First-principles data

compound  space group  theory  V/N [Å^3/atom]  experiment
LaTe3 (lanthanum tritelluride)  #63  PBEsol  31  -
VMoO5  P4/n  LDA  13  volume = 13.30 Å³/atom (diffraction)